First-principles data

1. Mg4ZrSnO8 (space group No. 10): GGA-PBEsol electron effective mass 0.41 mₑ
2. MgSnO3 (space group No. 11), -3% biaxial strain in the (001) plane: r²SCAN computed lowest direct band-gap energy E_dir 2.159 eV
3. CsLiMnTe2 (space group No. 119), +1.6% biaxial strain in the (001) plane: LAK (remark: not the ground state) maximum local spin moment 4.422 Bohr magnetons
4. AgAlS2 (space group No. 156), -1.5% biaxial strain in the (0001) plane: GGA-PBEsol cell volume per atom 17 A^3/atom; vs measured: unstrained AgAlS2 (P3m1): volume = 18.14 Å³/atom (diffraction)
5. ordered Hg0.25Zn0.75Se0.25Te0.75 (space group No. 160), at 1 GPa: r²SCAN relative change in volume ΔV/V0 -1.927 %
6. Cs2ZrI6 (space group Fm-3m): HSE computed bandgap energy 2.8 eV
7. LiNbRhGa (space group No. 216): PBEsol+DMFT computed bandgap energy 0.4 eV
8. HfPt2S5Se (space group No. 156): rVV10 ΔEf -0.8 eV per atom
9. ordered Ge0.5Si1.5C3 (space group No. 8), at 15 GPa: GGA-PBEsol (remark: without LO-TO splitting) ω_max(Γ) 1133 1/cm
10. CuScTe2 (space group No. 160): HSE (remark: without LO-TO splitting) ω_max(Γ) 295 1/cm
11. HfZrPt2Ga4 (space group Amm2): HISS computed bandgap energy 0.0 eV
12. LaRu2Ga2B (space group P4/mmm): r²SCAN D(E) averaged from about 0.2 eV below to about 0.2 eV above EF 0.257 states/eV per atom, isotropically averaged Drude plasma energy 2.725 eV, in-plane Drude plasma frequency 2.705 eV, bare c-axis plasma frequency ωp,c 2.765 eV, ρ0λ averaged over transport directions 30.95 10⁻¹⁶ Ω m², ρλ figure of merit for basal-plane transport 29.37 10⁻¹⁶ Ω m²
13. Sn2Se3 (space group No. 166): rVV10 D(E) averaged from about 0.2 eV below to about 0.2 eV above EF 0.477 states/eV per atom, G_VRH 8.71 GPa, polycrystalline Young's modulus (Hill) 24.36 GPa, stiffness matrix element C11 71.15 GPa, stiffness matrix element C12 32.94 GPa, stiffness matrix element C13 28.77 GPa
14. α-AgGaO2 (space group R-3m), -2% uniaxial strain along [0001]: PET-MAD-S 1.6 (machine-learned potential) strain energy per atom 5.927 meV/atom, applied uniaxial stress (σ > 0 for tension) -7.942 GPa
15. Sc4FeRu3 (space group No. 229): r²SCAN ΔEf -0.4 eV per atom
16. ordered Rb0.5K0.5NbO3 (space group No. 107): TM (remark: doubtful) electron effective mass 0.42 mₑ
17. BeHg3Te4 (space group No. 121): GAM cell volume per atom 35 A^3/atom
18. Hf3SnO8 (space group No. 121), +3.6% biaxial strain in the (001) plane: GGA-PBEsol (remark: without LO-TO splitting) ω_max(Γ) 646 1/cm
19. Hf2N2S (space group No. 71), -1.2% uniaxial strain along [010]: DFT-LDA strain energy per atom 1.852 meV/atom, applied uniaxial stress (σ > 0 for tension) -3.039 GPa
20. Sc2Se2O6ClF (space group No. 6): DD-r2SCANH computed bandgap energy 7.1 eV
21. Lu4CS3 (space group I4/mmm): PET-OMAD-S (machine-learned potential) (remark: without LO-TO splitting) ω_max(Γ) 488 1/cm
22. RuGa2 (space group No. 70): DFT-LDA cell volume per atom 14 A^3/atom
23. MgSiO3 (space group No. 12), +0.8% biaxial strain in the (001) plane: HSE06+BSE ground-state direct-exciton binding energy 0.810 eV, first bright exciton energy EX 5.973 eV, refractive index n at 589 nm with electron-hole interaction 1.748; vs measured: unstrained MgSiO3 (clinoenstatite): refractive index = 1.66 (at 589 nm, single value)
24. rock-salt ScS (space group No. 225), -2.25% uniaxial strain along [001]: GGA-PBEsol cell volume per atom 17 A^3/atom; vs measured: unstrained ScS (Fm-3m): volume = 17.23 Å³/atom (diffraction)
25. AgSiF6 (space group P-1): r²SCAN cell volume per atom 12 A^3/atom
26. CaBr3 (space group No. 2), on the lattice of SrBr3: r²SCAN computed bandgap energy 2.1 eV
27. Cu2CdTiS2Se2 (space group No. 42): DFT-LDA (remark: doubtful) hole effective mass (harmonic mean over directions) 0.566 mₑ
28. Ta3PtN (space group Pm-3m), on the lattice of V3PtN: r²SCAN average nearest-neighbour interatomic distance 2.117 angstrom, average Ta-site bond length (2 nearest neighbors) 1.955 angstrom
29. thortveitite-type In2Ge2O7 (space group C2/m), +3.6% shear strain between [100] and [010]: HSE (remark: without LO-TO splitting) ω_max(Γ) 1029 1/cm
30. Zr2ZnSi (space group P4/mmm): GGA-PBEsol cell volume per atom 17 A^3/atom
31. TiNbRu3Ga (space group Amm2): HISS computed bandgap energy 0.0 eV
32. Pb2AlNbO6 (space group No. 225), +1.2% shear strain between [001] and [110]: GGA-PBEsol strain energy per atom 0.579 meV/atom, shear stress 1.290 GPa